cubic ZnO [No. 216], at a pressure of 6 GPa / DFT (PBE) / Poisson's ratio (Voigt–Reuss–Hill average): 0.393 / isotropic aggregate VP: 5.968 km s⁻¹ / polycrystalline transverse sound velocity: 2.503 km s⁻¹ / Debye characteristic temperature from elastic data: 369.4 K; vs expt.: ZnO (P63mc) at ambient pressure: Poisson's ratio = 0.35, longitudinal speed of sound = 6.33 km/s, Debye temperature = 440 K (calorimetric, adiabatic calorimetry below 20 K); ZnO (zincite, P63mc) at ambient pressure: transverse speed of sound = 2.95 km/s
CsKH2F4 [I422] / DFT-LDA (remark: doubtful: it includes the strain energy of another functional's geometry) / formation enthalpy: -2.46 eV atom⁻¹
cubic ordered Ta0.5Nb0.5Al [No. 225] / DFT (PBE) / electronic DOS in a window of about ±0.2 eV centered on the Fermi energy: 1.054 states/eV per atom / average band velocity magnitude at EF: 3.968 10⁵ m/s
NbGa3 [I4/mmm], on the lattice of NbAl3 / DFT (PBE) / electronic DOS in a window of about ±0.2 eV centered on the Fermi energy: 0.162 states/eV per atom / average band velocity magnitude at EF: 3.337 10⁵ m/s
tetragonal LaAgSb2 [No. 129], at a pressure of 4 GPa / PET-OMAD-S (machine-learned potential) / C44: 37.39 GPa / Poisson's ratio (Voigt–Reuss–Hill average): 0.304 / isotropic aggregate VP: 3.920 km s⁻¹ / polycrystalline transverse sound velocity: 2.082 km s⁻¹ / Debye characteristic temperature from elastic data: 239.8 K; vs expt.: LaAgSb2 (layered tetragonal Sb-square-net structure, P4/nmm) at ambient pressure: Debye temperature = 260 K (single crystal, calorimetric, relaxation calorimetry)
Rh [Fm-3m] / DFT (PBE) / V/N: 14.1 Å3/atom; vs expt.: volume = 13.75 Å³/atom (diffraction)
zinc-blende CdS [No. 216] / DFT (PBEsol) / C44: 26.56 GPa / Poisson's ratio (Voigt–Reuss–Hill average): 0.370 / isotropic aggregate VP: 4.206 km s⁻¹ / polycrystalline transverse sound velocity: 1.911 km s⁻¹ / Debye characteristic temperature from elastic data: 220.0 K; vs expt.: CdS (P63mc): longitudinal speed of sound = 4.5 km/s (single crystal, 300 K, piezoelectrically active mode), transverse speed of sound = 1.79 km/s; CdS (hexagonal, P63mc): Poisson's ratio = 0.38 (polycrystal, 293 K); CdS (wurtzite, P63mc): Debye temperature = 219 K (0 K)
trigonal LaAl2Ge2 [No. 164], uniaxially strained by +2% along [0001] / DFT (PBEsol) / theoretical bandgap energy: 0.00 eV; vs expt.: unstrained LaAl2Ge2 (P-3m1): band gap = 0 eV (a metal, no gap)
cubic PbF2 [No. 225], at a pressure of 20 GPa / DFT (PBEsol) / shear modulus (VRH average): 16.99 GPa / Hill Young's modulus EH: 49.26 GPa / C11: 188.9 GPa / C12: 150.8 GPa / C44: 15.71 GPa; vs expt.: PbF2 (Fm-3m): C44 = 20.8 GPa (at room temperature, on a single crystal); PbF2 (cubic, Fm-3m) at ambient pressure: C12 = 47.2 GPa (single crystal, 300 K); PbF2 (fluorite, Fm-3m) at ambient pressure: shear modulus = 22.97 GPa (300 K, Hill average of single-crystal elastic constants, ultrasonic pulse), C11 = 88.8 GPa (single crystal); PbF2 (β, Fm-3m) at ambient pressure: Young's modulus = 60.6 GPa
rock-salt SrS [Fm-3m] / GW (G₀W₀@PBE) / theoretical bandgap energy: 3.88 eV; vs expt.: band gap = 4.1 eV
tetragonal NbRu2 [No. 139] / PET-MAD-S 1.6 (machine-learned potential) / V/N: 15.1 Å3/atom
anatase HfO2 / DFT (PBEsol) / V/N: 13.8 Å3/atom; vs expt.: HfO2 (P21/c): volume = 11.53 Å³/atom (diffraction)
B2 CoAl [Pm-3m], at 5 GPa / vdW-DF-cx / electronic DOS in a window of about ±0.2 eV centered on the Fermi energy: 0.404 states/eV per atom / average band velocity magnitude at EF: 3.289 10⁵ m/s / Drude plasma energy ħω_p averaged over directions: 4.079 eV / mean ρ0 × λ over crystal directions: 16.99 10⁻¹⁶ Ω m²
B2 ZnY / DFT (PBEsol) / V/N: 21.8 Å3/atom; vs expt.: volume = 22.56 Å³/atom (diffraction)
K2NiF4-type Sr2TiO4, -1.5% [001] uniaxial strain, lateral dimensions fixed / DFT (PBEsol) / theoretical bandgap energy: 1.96 eV; vs expt.: unstrained Sr2TiO4 (Ruddlesden-Popper n=1 layered perovskite, tetragonal, I4/mmm): band gap = 3.33 eV (powder, UV-Vis diffuse reflectance)
cubic CdF2, at a pressure of 2.5 GPa / DFT (PBEsol) (remark: without LO-TO splitting) / highest Γ-point phonon frequency: 316 cm⁻¹; vs expt.: CdF2 (Fm-3m) at ambient pressure: highest zone-centre phonon = 315 cm⁻¹ (300 K, Raman scattering)
trigonal NbAlC2 [No. 156] / r2SCAN meta-GGA / bulk modulus B: 142 GPa
tetragonal HfRuTi2N4 [No. 99] / DFT (PBEsol) / theoretical bandgap energy: 0.00 eV
tetragonal ordered Ge0.75Si0.25 [No. 115], -3% isotropic strain within the (001) plane / Tersoff (force field) / V/N: 21.1 Å3/atom
NaNCO [R3m] / SCAN / V/N: 13.5 Å3/atom; vs expt.: volume = 13.93 Å³/atom (diffraction)
α-Sn, at a pressure of 6 GPa / DFT (PBEsol) (remark: without LO-TO splitting) / highest Γ-point phonon frequency: 212 cm⁻¹; vs expt.: Sn (diamond cubic (alpha-Sn), Fd-3m): highest zone-centre phonon = 198 cm⁻¹ (film, 300 K, Raman spectroscopy)
Ti2InC MAX phase, +2% isotropic strain within the (0001) plane / r2SCAN meta-GGA / V/N: 15.5 Å3/atom
calcite CaCO3 [No. 167], at a pressure of 20 GPa / GLLB-SC (remark: doubtful) / average electron effective mass: 3.11 m_0
cubic Li2AuSn [No. 216] / PET-OMAD-S (machine-learned potential) / V/N: 16.6 Å3/atom; vs expt.: volume = 16.68 Å³/atom (diffraction)
CsCl-type MgAu / DFT (PBE) / V/N: 18.1 Å3/atom; vs expt.: volume = 17.48 Å³/atom (diffraction)
tetragonal Ta2Si [No. 140] / DFT (PBEsol) / resistivity ρ at 300 K: 37.0 μΩ cm; vs expt.: resistivity = 124 μΩ cm (C16)
rhombohedral Ru5Pt [No. 155] / DFT (PBEsol) / mass per unit volume: 14.28 g/cm^3 / mean NN distance: 2.649 angstrom / lattice parameter a: 4.683 angstrom / unit cell dimension c: 12.86 angstrom / average Pt-site bond length (12 nearest neighbors): 2.680 angstrom
tetragonal TiTaRuAl [No. 99] / DFT (PBEsol) / Debye characteristic temperature from elastic data: 350.4 K
cubic Si4Ge3C [No. 215] / GFN1-xTB (tight binding) / theoretical bandgap energy: 0.00 eV
TaV2B6 [R-3m] / DFT (PBEsol) / formation enthalpy: -0.74 eV atom⁻¹
GaAl2P2Sb [P3m1] / GW (G₀W₀@PBE) / theoretical lowest direct bandgap: 1.097 eV
WC-type ZrTe / DFT (PBE) (remark: doubtful) / electronic DOS in a window of about ±0.2 eV centered on the Fermi energy: 0.165 states/eV per atom